At the PBEsol level, Ni2In-type Rb2S in P63/mmc shows a volume per atom of 31.7 Å^3/atom. In experiments on Rb2S (Fm-3m), the volume is 37.31 Å³/atom (diffraction). According to rev-vdW-DF2, PtSiCSn in R3m has a volume per atom of 15.4 Å^3/atom. According to PET-OMat-S (machine-learned potential), a sheet of Bi2InSbTe6 (+0.5% biaxial strain in its plane) has an elastic strain energy of 0.325 meV per atom and an average in-plane stress (tensile positive) of 0.312 N/m. At the LDA level, monoclinic CoNiGeSi in P2$_1$, No. 4 (uniaxial strain ε = -1.2% along [100]) shows a density of electronic states g(E) within roughly 0.2 eV on either side of the Fermi level of 0.479 states/eV per atom. According to GFN1-xTB (tight binding), SiGe in Imm2 (-2.25% biaxial strain in the (100) plane, other dimensions held) has a frequency of the lowest Γ-point optical mode (negative values denote imaginary frequencies) of 73.01 1/cm. According to LDA, hexagonal Fe$_3$Sn in P6$_3$/mmc, No. 194 (ISPIN = 1) has a density of electronic states g(E) within roughly 0.2 eV on either side of the Fermi level of 2.937 states/eV per atom. According to PBE+D3(BJ), rhombohedral PbCdSeTe in R3m, No. 160 (cell parameters taken from PbHgSeTe) has a calculated smallest valence-to-conduction band gap at the same k-point of 1.026 eV. At the PBEsol level, trigonal Mg$_3$P$_2$ in P$\bar{3}$m1, No. 164 shows a calculated band gap of 1.11 eV. Measurements on Mg3P2 (Ia-3) find a band gap of 1.6 eV (approximate value). At the PBEsol level, cubic Os$_4$AlGaO$_8$ in F$\bar{4}$3m, No. 216 shows a volume per atom of 11.0 Å^3/atom. According to PBEsol, tetragonal Hf$_2$Ta$_3$Nb$_2$C$_7$ in I4mm, No. 107 has a calculated band gap of 0.00 eV. According to rSCAN, TiNbCN in P4/mmm has a density of electronic states g(E) within roughly 0.2 eV on either side of the Fermi level of 0.367 states/eV per atom and an average Fermi velocity of 7.490 10⁵ m/s. At the revTPSS level, orthorhombic WMo in Cmmm, No. 65 ((001) biaxial strain, ε = -1.5%) shows a density of electronic states g(E) within roughly 0.2 eV on either side of the Fermi level of 0.518 states/eV per atom, an average Fermi velocity of 7.952 10⁵ m/s and a mean in-plane stress σ$_∥$ (positive = tensile) of -8.523 GPa.